Computed values

compound; symmetry; system; method; remark; work function [eV]; observed
Ag2Te3; No. 71; (010) surface, 4.3 Å thin film; HSE06 hybrid DFT; doubtful; 4.14; -
AlCuCr; No. 129; (101) surface, 8.3 Å thin film; DFT (PBEsol); -; 4.13; -
TiTaMoIr; F-43m; (110) surface, 8.9 Å film; BEEF-vdW; -; 4.77; -
Mn4ScP2; No. 136; (001) surface, 9.1 Å thin film; r2SCAN-L; doubtful; 4.30; -
URu2Si2; I4/mmm; (100) surface, 8.2 Å film; HSE06 hybrid DFT; "not the ground state; doubtful"; 4.45; -
PbTe; P63/mmc; (11-20) surface, 6.7 Å film; DFT-LDA; -; 4.57; PbTe (cubic, Fm-3m): work function 5 eV (298 K)
Mg4ZnIn5; P4/mmm; (110) surface, 8.9 Å film; BEEF-vdW; -; 4.13; -
TaWAs3; No. 12; (100) surface, 22.1 Å thin film; HSE06 hybrid DFT; -; 4.94; -
Co2N; -; (100) film, thickness ≈ 8 Å; vdW-DF3-opt1; -; 4.78; -
CoRh4; No. 166; (10-11) surface, 9.2 Å thin film; BEEF-vdW; -; 4.99; -
WTaC2; No. 187; (11-20) surface, 5.9 Å thin film; HSE06 hybrid DFT; -; 4.35; -
GaRh3; No. 221; (111) surface, 10.9 Å thin film; HSE12s; -; 4.88; -
MoIrAl; Imma; (100) surface, 13.7 Å film; r2SCAN+SOC; -; 5.02; -
HfTa4Nb5; P4/mmm; (101) surface, 12.9 Å film; r2SCAN meta-GGA; -; 3.71; -
Rh8Ru; No. 139; (100) surface, 4.0 Å thin film; HSE06 hybrid DFT; -; 3.87; -
CuNiZr2; No. 11; (010) surface, 8.3 Å thin film; HSE06 hybrid DFT; -; 3.79; -
In3Rh2La3; No. 12; (010) surface, 11.9 Å thin film; HSE06 hybrid DFT; -; 3.39; -
PdLaSb2; No. 129; (100) surface, 6.7 Å thin film; DFT (PBEsol); -; 3.89; -
Sn2Al2La3; No. 71; (100) surface, 8.8 Å thin film; HSEsol; -; 3.60; -
In4PdY5; No. 123; (101) surface, 13.8 Å thin film; DFT (PBEsol); -; 3.66; -
NiPo; No. 194; (10-10) surface, 10.8 Å thin film; DFT (PBEsol); -; 4.30; -
In2Pt; -; (101) film, thickness ~11 Å, Al replacing the outermost In atoms; rev-vdW-DF2; -; 4.53; -
orthorhombic FeLuO3; -; (100) surface, 5.5 Å thin film; DFT (PBEsol); doubtful; 4.23; FeLuO3 (hexagonal, P63cm): work function 4.6 eV (film, (001) face, UPS)
GaHf2C; No. 194; (11-20) surface, 6.5 Å thin film; r2SCAN meta-GGA; -; 3.29; -
GaInPd2Ca; -; (100) film, film thickness ~9 Å, plane indexed on the ordered lattice; N12; -; 3.50; -
AlCo2Zr2; No. 71; (010) surface, 15.6 Å thin film; DFT (PBEsol); -; 4.30; -
Hf3N2; No. 167; (10-11) surface, 6.8 Å thin film; DFT-LDA; -; 2.93; -
Mn2SrC2; No. 139; (100) surface, 3.5 Å thin film; DFT (PBEsol); -; 3.94; -
Nb5Ru; P4/mmm; (110) surface, 4.5 Å film; DFT (PBEsol); -; 4.36; -
GaPtZr4; No. 124; (101) surface, 4.2 Å thin film; r2SCAN meta-GGA; -; 3.72; -
AlAg3; No. 187; (11-20) surface, 8.7 Å thin film; HSE06 hybrid DFT; doubtful; 4.22; -
IrIn2; Fm-3m; (110) surface, 6.7 Å film; r2SCAN meta-GGA; -; 4.42; -